Simulation summary

Compound  Symmetry  Case  expt.  Method  Remark  Result
monoclinic ordered W0.25Mo0.75Te1.5S0.5  No. 6  -  -  LDA  -  electron band mass 0.61 m0
(010)-oriented orthorhombic In2GaSb3 surface  No. 44  20.3 Å slab  -  GGA-PBEsol  -  electron affinity (EA) 4.23 eV
3R-MoSe2  No. 160  -  MoSe2 (P63/mmc): electron mass 0.8 m_e (monolayer)  TPSS  -  electron band mass 0.54 m0
hexagonal LiHg3  No. 194  -  -  r²SCAN  doubtful  N(E) within ~0.4 eV of E_F 0.252 states/eV per atom
orthorhombic ordered Zr0.5Ti0.5Si  No. 31  -  -  r2SCAN+D3(BJ)  -  N(E) within ~0.2 eV of E_F 0.262 states/eV per atom
trigonal Sn3SeTe2  No. 164  P(Se) center, biaxial ε_∥ = -0.75% in (0001) ({111} in cubic indices), 1/4 substitution  -  PET-OMat-S (machine-learned potential)  -  substitution energy E_sub 0.94 eV
trigonal Ti3CN2  No. 164  -  -  GGA-PBE  -  E_form -1.46 eV atom⁻¹
MnSe  -  (001) film, about 8 Å thick, with Ni for the outermost Mn  -  GGA-PBE  -  net spin moment 0.63 Bohr magnetons per atom
(010)-oriented orthorhombic TiSi surface  No. 65  6.2 Å slab  -  GGA-PBEsol  -  surface energy per unit area 1.34 J m⁻²
TaSiC2  P3m1  (11-20) surface, 8.0 Å film  -  LDA  -  N(E) within ~0.2 eV of E_F 0.257 states/eV per atom
(11-20)-oriented O3-type NaCrS2 surface  No. 166  8.8 Å slab  -  GGA-PBEsol  -  ionisation energy 4.03 eV
(110)-oriented tetragonal VTaC2 surface  No. 123  4.3 Å slab  -  LDA  -  N(E) within ~0.2 eV of E_F 0.476 states/eV per atom
(010)-oriented orthorhombic TaWO4 surface  No. 65  14.2 Å slab  -  LDA  doubtful: it includes the strain energy of another functional's geometry  surface energy per unit area 1.62 J m⁻²
tetragonal YOCl  -  -  formation enthalpy -1020 kJ/mol (powder, 298 K, oxide melt drop solution calorimetry)  GGA-PBEsol  doubtful: it includes the strain energy of another functional's geometry  E_form -3.19 eV atom⁻¹
Nb3Au  Pm-3n  -  -  GGA-PBEsol  -  N(E) within ~0.4 eV of E_F 1.155 states/eV per atom
(010)-oriented monoclinic BiSb3SeTe5 surface  No. 8  4.3 Å slab  -  HSE06@PBE  -  computed E_g^dir 2.135 eV
Ru2CuAl6  C2/m  -  -  r²SCAN  -  N(E) within ~0.2 eV of E_F 0.191 states/eV per atom
MgSnZn4O6  Cm  -  -  GGA-PBE  doubtful: the cell and its end members may not have kept one structure  formation energy referenced to the Cm phases of MgZn2O3 and SnZn2O3 26.34 meV per atom
tetragonal Si3C  No. 115  B(C) center, 1 out of 8  -  r²SCAN  -  substitution energy E_sub -0.43 eV
InGaO3  R3c  -  -  GGA-PBEsol  -  reciprocal of the direction-averaged inverse hole effective mass 1.506 m0
(110)-oriented cubic BeCoNiGe surface  No. 216  7.7 Å slab  -  GGA-PBEsol  -  avg. NN distance r_NN 2.297 Å; geometric slab thickness excluding atomic radii 6.284 Å; separation of the closest pair of atoms 2.221 Å
rhombohedral GeBiSbTe4  No. 160  -  -  rev-vdW-DF2  -  V/N 31.8 Å3/atom
monoclinic TiSnS4  No. 12  nanosheet, 1 monolayer  -  LDA  -  vacuum work function 6.31 eV
hexagonal diamond Si  P63/mmc  N substituting for Si, under -1.5% of biaxial strain in the (0001) plane, 6.25% N  -  GGA-PBEsol  -  unit-cell edge length a 3.769 Å; unit-cell parameter c 6.107 Å; mean distance between the dopant and its 4 nearest neighbours 2.031 Å; ΔV/V (per-atom volumes) -4.162 %
orthorhombic Fe2CoNi  No. 47  -  -  SevenNet-l3i5 (machine-learned potential)  -  G_VRH 68.76 GPa; VRH Young's modulus 186.8 GPa; Poisson's ratio (Hill) 0.359; polycrystalline longitudinal elastic wave velocity v_l 6.121 km s⁻¹; polycrystalline transverse sound velocity 2.873 km s⁻¹; Debye temperature (elastic) 427.4 K
trigonal GaAl5P3As3  No. 156  -  -  HSE06+D3(BJ)  -  computed maximum bandgap in the neighbourhood of the Fermi energy 2.044 eV; computed highest occupied to lowest unoccupied eigenvalue gap 2.044 eV
(001)-oriented α-Co2Si surface  -  10.5 Å slab  -  CHGNet 0.3.0 (machine-learned potential)  -  surface energy per unit area 1.82 J m⁻²
Sn2CdSeTe2  P21/m  (010) surface, 6.6 Å film  -  GGA-PBE  -  electron affinity (EA) 4.35 eV
cubic ordered Si0.375Ge0.625  No. 215  N(Ge) center (next to 4 Ge), 1 out of 20  -  PET-MAD-S 1.6 (machine-learned potential)  -  substitution energy E_sub 2.01 eV
MnBi2Te4  R-3m  -  -  optB88-vdW  -  E_form -0.18 eV atom⁻¹
keatite (SiO2)  P43212  (001) surface, 9.1 Å film  SiO2 (amorphous): electron affinity 0.9 eV (300 K, approximate)  GGA-PBEsol  -  electron affinity (EA) 4.70 eV
(001)-oriented monoclinic Ni3Sn4 surface  No. 12  10.2 Å slab  -  PW91  doubtful: it includes the strain energy of another functional's geometry  surface energy per unit area 0.84 J m⁻²